First-principles data

Fe<sub>6</sub>CoGe (space group R-3m) by r2SCAN -> shear modulus G 70 GPa, Young's modulus (Y) 185 GPa
ZnTiN<sub>2</sub> (space group Pmc2<sub>1</sub>) by r2SCAN -> shear modulus G 63 GPa, Young's modulus (Y) 169 GPa
beta-V<sub>2</sub>O<sub>5</sub> by r2SCAN+U -> shear modulus G 38 GPa, Young's modulus (Y) 90 GPa
NiCo<sub>5</sub>O<sub>12</sub> (space group C2/m) by r2SCAN+U+rVV10 -> shear modulus G 46 GPa, Young's modulus (Y) 117 GPa
CaFeAlGe<sub>2</sub> (space group P3m1) by r2SCAN -> shear modulus G 36 GPa, Young's modulus (Y) 91 GPa
CaMn3O4 (space group I-42m) by r2SCAN -> shear modulus G 22 GPa, Young's modulus (Y) 61 GPa
MnTa<sub>9</sub>Nb<sub>2</sub>S<sub>6</sub> (space group Pma2) by r2SCAN+rVV10 -> shear modulus G 72 GPa, Young's modulus (Y) 186 GPa
Mn<sub>2</sub>ThO<sub>6</sub> (space group P-31m) by r2SCAN+U -> shear modulus G 72 GPa, Young's modulus (Y) 192 GPa
Fe<sub>3</sub>(OH)<sub>9</sub>·H<sub>2</sub>O (space group R3) by r2SCAN+U+rVV10 -> shear modulus G 38 GPa, Young's modulus (Y) 96 GPa
YFe<sub>2</sub>RuB<sub>2</sub> (space group R-3m) by r2SCAN -> shear modulus G 101 GPa, Young's modulus (Y) 255 GPa
TiFe<sub>4</sub>Si<sub>3</sub> (space group P4/mmm) by r2SCAN -> shear modulus G 172 GPa, Young's modulus (Y) 423 GPa
PbNi<sub>2</sub>HfO<sub>6</sub> (space group R3) by r2SCAN+U -> shear modulus G 75 GPa, Young's modulus (Y) 196 GPa
Lu<sub>2</sub>Si<sub>2</sub>O<sub>7</sub> (space group C2/m) by r2SCAN -> shear modulus G 70 GPa, Young's modulus (Y) 184 GPa [observed: Young's modulus = 198 GPa (beta (type C), ceramic, 300 K, nanoindentation)]
NbVO<sub>5</sub> (space group Pnma) by r2SCAN -> shear modulus G 28 GPa, Young's modulus (Y) 69 GPa
NiMnF<sub>4</sub> (space group I4<sub>1</sub>md) by r2SCAN+U -> shear modulus G 33 GPa, Young's modulus (Y) 90 GPa
Ti4MnC5 (space group I4/m) by r2SCAN -> shear modulus G 185 GPa, Young's modulus (Y) 447 GPa